Calculated properties

DFT (PBE) gives RuWTi2O8 in Cm (remark: doubtful: it includes the strain energy of another functional's geometry) a formation energy of -2.2 eV/atom.

rev-vdW-DF2 gives SnBrI in P3m1 a bulk modulus B of 15 GPa.

rev-vdW-DF2 gives CuGe2SnTe5 in P3m1 a volume per atom of 27 Å³/atom.

HSE06@PBE predicts that ordered Cd0.5Zn0.5Te in P3m1 has a theoretical min. direct gap of 1.350 eV.

DFT (PBEsol) predicts that Ga3Sb2As in Imm2 has a Debye temperature from elastic constants of 273.6 K.

PBE+D3(BJ) gives Bi3SbTe6 in Cm ((100) plane strained biaxially by +1%) a maximum first-shell Bi–neighbour separation r_max of 3.248 Å and an ε_zz (z normal to the (100) plane) of -1.089 %.

PET-OMat-S (machine-learned potential) gives hexagonal close-packed Li an arithmetic mean of the Voigt and Reuss shear moduli of 4.31 GPa, a Young's modulus E in the Hill approximation of 11.60 GPa, a ΔE vs. BCC of -0.44 meV per atom, a Poisson's ratio (Voigt–Reuss–Hill average) of 0.346, a polycrystalline longitudinal sound velocity of 5.657 km s⁻¹ and an isotropic aggregate V_S of 2.741 km s⁻¹. Experiment gives Li (Im-3m) a Poisson's ratio of 0.381 (acoustic pulse-echo), a longitudinal speed of sound of 5.27 km/s (polycrystal, 295 K, ultrasonic pulse-echo) and a transverse speed of sound of 2.3 km/s (polycrystal, 295 K, ultrasonic pulse-echo). Experiment gives Li (phase not stated) a shear modulus of 4.2 GPa (83 K, low reliability) and a Young's modulus of 11.5 GPa (83 K, low reliability).

DFT (PBE) predicts that wurtzite AlN in P6_3mc ((11-20) plane strained biaxially by -3%) has a lowest optical-branch frequency at the BZ center (negative for an imaginary mode) of 236.5 cm^-1, a mean electronic dielectric constant ε_∞ of 4.486 and an orientationally averaged refractive index in the long-wavelength limit of 2.118. As measured, unstrained AlN (P63mc) has an electronic permittivity of 4.6 and a refractive index of 2.2.

DFT (PBEsol) gives Al2B3N5 in C2 a harmonic average of the effective mass of holes over crystal directions of 0.641 m_e.

PET-MAD-S 1.6 (machine-learned potential) gives w-BN in P63mc (-3% biaxial strain in the (0001) plane) a volume per atom of 6 Å³/atom. In the lab, unstrained BN (F-43m) shows a volume of 5.91 Å³/atom (diffraction).

PET-MAD-S 1.6 (machine-learned potential) predicts that IrCoNiSi6 in P3m1 (at 4.5 GPa) has a volume per atom of 13 Å³/atom.

optB86b-vdW predicts that AlInO3 in R32 has a theoretical E_g of 2.4 eV.

Tersoff (force field) gives ordered Si0.5Ge0.5 in Pmm2 ((001) plane strained biaxially by +0.8%) a lowest optical-branch frequency at the BZ center (negative for an imaginary mode) of 125.6 cm^-1.

DFT (PBEsol) predicts that ordered Cd0.75Hg0.25Te in P3m1 ((0001) plane strained biaxially by +1%) has a total energy per atom referenced to zero strain of 1.390 meV per atom and an average in-plane stress (tensile positive) of 0.722 GPa.

DFT (PBE) predicts that MoNb5C3B3 in P3m1 has an electronic density of states near the Fermi level (within about 0.4 eV) of 0.445 states/eV per atom.

DFT (PBEsol) gives W3CrO12 in Pmmm an electronic density of states near the Fermi level (within about 0.4 eV) of 0.357 states/eV per atom.

DFT (LDA) predicts that Au4Ni3 in Cm (moments aligned ferromagnetically) (remark: doubtful: it includes the strain energy of another functional's geometry) has a formation energy of 0.1 eV/atom.

DFT (PBE) gives Pd6GeSi2 in P-62m (+3% biaxial strain in the (0001) plane) an electronic density of states near the Fermi level (within about 0.2 eV) of 0.213 states/eV per atom.

DFT (PBE) predicts that CuO in P4_2/mmc has a unit cell dimension a of 2.945 Å, a lattice parameter c of 5.159 Å, a volumetric mass density of 5.904 g/cc, a mean nearest-neighbour (NN) spacing of 1.957 Å, a shortest Cu–X distance (X in the first shell) of 1.957 Å and a maximum first-shell Cu–neighbour separation r_max of 1.957 Å. Measurements on CuO (monoclinic, C2/c) find a density of 6.45 g/cm³ (293 K).

SevenNet-l3i5 (machine-learned potential) predicts that NiRuGe2 in P2_1 has a formation energy of -0.3 eV/atom.

DFT (PBE) predicts that HfGe2SiO8 in Pmmm has a harmonic average of the effective mass of holes over crystal directions of 1.820 m_e.

PET-OMAD-S (machine-learned potential) gives ordered In0.625Ga0.375Te in C2 ((100) plane strained biaxially by +0.8%) a volume per atom of 30 Å³/atom.

PET-MAD-S 1.6 (machine-learned potential) predicts that Al2InP2As in Imm2 (remark: without LO-TO splitting) has a highest optical phonon frequency at Γ of 414 cm^-1.

GW (G0W0@PBE) gives SiSe2 in Ibam a theoretical E_g of 2.8 eV. Experiment gives SiSe2 (phase not stated) a band gap of 2.4 eV.